optB86b-vdW predicts that sodium lutetium sulfide (R3̄m) has a V/N of 21.4 Å³ per atom. As measured, NaLuS2 (R-3m) has a volume of 21.69 Å³/atom (300 K, diffraction).
revPBE+D3 predicts that sodium ditungstate (Cmce) (remark: D3 may have made this false) has a clamped-ion dielectric permittivity ε(∞) of 3.19.
PBE0 predicts that Heusler Ru2TiSn (Fm-3m) has a unit-cell parameter a of 6.223 angstrom.
HSE06 with spin-orbit coupling gives marcasite-type osmium diphosphide (Pnnm) (r2SCAN-optimized structure) a calculated band-gap energy of 1.35 eV. In the lab, OsP2 (Pnnm) shows a band gap of 1.2 eV (C18).
r2SCAN0 predicts that orthorhombic palladium monogermanide has a unit-cell parameter a of 5.727 angstrom, a unit-cell edge length b of 3.547 angstrom and a lattice parameter c of 6.201 angstrom. Measurements on it find a = 5.782, b = 3.481, c = 6.259 Å (on the paper's own axes).
HSE06 gives rock-salt calcium selenide (Fm3̄m) an isotropic shear modulus of 34.7 GPa, an E_iso of 84.7 GPa, a ν_iso of 0.220, a single-crystal elastic constant C11 of 111 GPa, a single-crystal elastic constant C12 of 20.0 GPa and a single-crystal elastic constant C13 of 20.0 GPa.
AM05 predicts that tetradymite-type Sb₂Te₂Se has a heat of formation of -0.18 eV/atom.
GGA-PBEsol gives CdCl2-type nickel dichloride (R3̄m) a μ_spin(Ni) of 1.44 μ_B. As measured, it has an ordered moment of 2.11 μB (for Ni).
CAM-B3LYP predicts that bismuth thiophosphate (Ibca) (structure relaxed with r2SCAN+rVV10) has a calculated band-gap energy of 4.87 eV.
r2SCAN with independent particles and G0W0's gap gives zinc-blende CuCl (F-43m) (on the r2SCAN structure) a clamped-ion dielectric permittivity ε(∞) of 4.16. Experiment gives it an electronic permittivity of 3.7.
PBE+D3 predicts that boron carbide (Cm) has a unit-cell parameter a of 8.720 angstrom, a unit-cell edge length b of 5.572 angstrom, a lattice parameter c of 5.022 angstrom and a unit cell parameter beta of 118.74 °.
HSE06+D3 predicts that CsNbB2O6 (Pmn21) has a calculated smallest valence-to-conduction band separation at the same k-point of 5.17 eV.
rev-vdW-DF2 gives NaV₂O₄ (C2/c) a μ_spin(V) of 0.00 μ_B.
r2SCAN+D3 predicts that neodymium tetraboride (P4/mbm) has a V/N of 10.7 Å³ per atom. Measurements on it find a volume of 10.56 Å³/atom (diffraction).
LDA predicts that europium(II,III) sulfide (I4̄3d) has a unit-cell parameter a of 8.305 angstrom. In the lab, it shows a = 8.527 Å (Th3P4 type).
GGA-PBE gives potassium hexafluoroyttrate (P2₁/c) a highest zone-centre mode frequency (LO/TO splitting included) of 445 cm⁻¹.
B3LYP gives rock-salt rubidium chloride a unit-cell parameter a of 6.737 angstrom. In experiments on it, a = 6.51 Å (fcc, 0 K, extrapolated from room temperature to static limit, zero-point motion removed).
revPBE gives perovskite barium zirconium sulfide (Pnma) a calculated smallest valence-to-conduction band separation at the same k-point of 1.12 eV. Experimentally, it has a band gap of 1.78 eV (powder, diffuse reflectance).
r2SCAN+D3 predicts that beta-FeSe (P4/nmm) has a unit-cell parameter a of 3.912 angstrom and a lattice parameter c of 5.510 angstrom. In experiments on it, a = 3.773, c = 5.529 Å (alpha, PbO (B10) type, X-ray diffraction).
optB88-vdW predicts that Ni₂MnIn (Fm3̄m) has a V/N of 13.8 Å³ per atom. Measurements on Ni2MnIn (Fm-3m) find a volume of 14.01 Å³/atom (diffraction).
LAK gives Ce₃Ga₃Ge₂O₁₀S₃ (P6̄2c) a unit-cell parameter a of 10.221 angstrom and a lattice parameter c of 7.489 angstrom.
revPBE+D3 predicts that hcp Y (P63/mmc) has an isotropic shear modulus of 27.6 GPa, an E_iso of 67.7 GPa, a ν_iso of 0.228, a single-crystal elastic constant C11 of 77.5 GPa, a single-crystal elastic constant C12 of 23.6 GPa and a single-crystal elastic constant C13 of 21.6 GPa. Experiment gives Y (P63/mmc) a shear modulus of 26.2 GPa (polycrystal, 298 K), a Young's modulus of 65 GPa, a Poisson's ratio of 0.265 (hcp, production-grade metal), a C11 of 77.9 GPa (hexagonal, single crystal, 298 K, adiabatic), a C12 of 28.5 GPa (hexagonal, single crystal, 298 K, adiabatic) and a C13 of 21 GPa (hcp, single crystal, 350 K).
r2SCANh predicts that pyrochlore neodymium zirconate has a highest zone-centre mode frequency (LO/TO splitting included) of 762 cm⁻¹.
HSEsol predicts that corundum-type chromic oxide (remark: without LO-TO splitting) has a maximum zone-center phonon frequency (no LO-TO splitting) of 715 cm⁻¹.
r2SCAN+D3 predicts that 2H-MoSe2 (P63/mmc) has an isotropic shear modulus of 36.0 GPa, an E_iso of 87.6 GPa, a ν_iso of 0.217, a single-crystal elastic constant C11 of 186 GPa, a single-crystal elastic constant C12 of 45.7 GPa and a single-crystal elastic constant C13 of 11.4 GPa. In experiments on it, the C11 is 191 GPa (single crystal, micro-Brillouin light scattering) and the C12 is 49 GPa (single crystal, micro-Brillouin light scattering).
LAK gives CoPt3 (Pm-3m) a heat of formation of -0.17 eV/atom.
BEEF-vdW gives europium(II) oxide (Fm3̄m) a magnetization M of 3.50 μ_B/atom. Measurements on EuO (Fm-3m) find a saturation moment per atom of 3.4 μB (NaCl type, 0 K).
GGA-PBE predicts that zinc-blende gallium(III) phosphide (F4̄3m) has a V/N of 20.9 Å³ per atom. Measurements on it find a volume of 20.24 Å³/atom (diffraction).
r2SCAN+rVV10 predicts that matlockite-type bismuthyl iodide (remark: without LO-TO splitting) has a maximum zone-center phonon frequency (no LO-TO splitting) of 448 cm⁻¹.
HSEsol predicts that rock-salt europium(II) telluride has a characteristic Debye temperature Θ of 194 K. When EuTe (Fm-3m) is measured, the Debye temperature is 140 K (calorimetric, specific heat).
RPBE predicts that alpha-tin has a unit-cell parameter a of 6.732 angstrom. As measured, it has a = 6.489 Å (gray, 298 K).
r2SCAN+rVV10 gives silver antimonate (Fd3̄m) an energy required to separate the solid into free neutral atoms of 4.10 eV/atom.